Calculated properties

* WTaAl2 [P4/mmm]: GGA-PBE lowest zone-center optical phonon frequency (negative if imaginary) 72.72 cm-1
* Al: r²SCAN cell volume per atom 15.9 Å³/atom; vs observed: volume = 16.60 Å³/atom (diffraction)
* rock-salt BaTe: PW91 calculated band gap 1.49 eV
* α-Ca: r²SCAN electronic mean free path at T = 300 K 24.10 nm
* HfNiGe [F-43m], -2.4% biaxial strain in the (001) plane: PET-OMat-S (machine-learned potential) energy relative to the unstrained structure 17.90 meV per atom, average in-plane normal stress (+ tensile, − compressive) -7.404 GPa
* Ti2CuAl [P4/mmm]: vdW-DF cell volume per atom 15.8 Å³/atom
* GaAs, at 8 GPa: GGA-PBEsol (remark: without LO-TO splitting) highest Γ-point phonon frequency 294 cm-1; vs observed: GaAs (F-43m) at ambient pressure: highest zone-centre phonon = 267.5 cm⁻¹ (zone-centre TO phonon)
* cubic Ag2O [Pn-3m]: r2SCANh calculated minimum direct energy gap 0.968 eV; vs observed: band gap = 1.2 eV (approximate value)
* ScInAlN3 [P3m1]: PET-MAD-S 1.6 (machine-learned potential) lowest zone-center optical phonon frequency (negative if imaginary) 144.4 cm-1, κ_l,avg (300 K) 9.543 W/m·K, lattice thermal conductivity perpendicular to the c axis at 300 K 9.424 W/m·K, c-axis component of the lattice thermal conductivity tensor at 300 K 9.780 W/m·K, average lattice thermal conductivity of the isotopically pure crystal at 300 K 9.550 W/m·K
* HgF2 [Fm-3m]: GW (G0W0 from PBE) calculated band gap 2.58 eV
* WMoN2 [P-6m2]: WC density of states N(E) averaged over approximately E_F ± 0.2 eV 0.513 states/eV per atom, Fermi velocity averaged over the Fermi surface 6.356 10⁵ m/s
* NiCuSn2 [P-3m1]: r²SCAN formation energy per atom -0.11 eV/atom
* TaWTi2 [F-43m]: r²SCAN (remark: doubtful; without LO-TO splitting) highest Γ-point phonon frequency 253 cm-1
* B2 CoAl [Pm-3m], -1.6% biaxial strain in the (001) plane: PET-OMat-S (machine-learned potential) cell volume per atom 11.4 Å³/atom
* Na [C2/m]: GGA-PBEsol cell volume per atom 36.4 Å³/atom; vs observed: Na (Im-3m): volume = 39.49 Å³/atom (293 K, diffraction)
* scheelite-type KTcO4: SevenNet-0 (machine-learned potential) formation energy per atom -1.74 eV/atom; vs observed: formation enthalpy = -1035.1 kJ/mol (298 K)